First-principles data

1. RuGa4 (Im-3m): r2SCAN+rVV10 volume 18.3 Å³ per atom
2. K2Se5 (C2/m): r2SCAN+rVV10 volume 28.1 Å³ per atom
3. tantalum disilicide (No. 139): r²SCAN volume 14.5 Å³ per atom [observed: TaSi2 (P6422): volume = 14.47 Å³/atom (diffraction)]
4. osmium digermanide (No. 12): r²SCAN volume 15.7 Å³ per atom
5. CoRu (No. 51): r²SCAN volume 12.1 Å³ per atom
6. sulfur tetrafluoride (No. 43): HSE06+D3 volume 16.6 Å³ per atom
7. YAlSeS$_2$ (No. 62): r2SCAN+rVV10 volume 20.2 Å³ per atom
8. W2OsN (P-6m2): r²SCAN volume 12.6 Å³ per atom
9. YAg$_3$ (No. 59): r²SCAN volume 20.1 Å³ per atom
10. HgIn$_2$Te$_4$ (No. 146): r²SCAN volume 38.9 Å³ per atom [observed: HgIn2Te4 (I-4): volume = 33.81 Å³/atom (diffraction)]
11. Al$_5$Se$_8$ (No. 216): r2SCAN+rVV10 volume 21.6 Å³ per atom
12. Ti$_3$Po$_2$O$_{10}$ (No. 2): HSE06 volume 11.8 Å³ per atom
13. Cu11V6O26 (P-1): r2SCAN+U volume 11.5 Å³ per atom [observed: volume = 11.49 Å³/atom (diffraction)]
14. orthorhombic MgTiSb2O8 (Immm): r²SCAN volume 11.1 Å³ per atom
15. LiSrO (No. 129): PBEsol volume 17.8 Å³ per atom
16. NaDy$_2$TaO$_6$ (No. 146): r2SCAN+rVV10 volume 13.2 Å³ per atom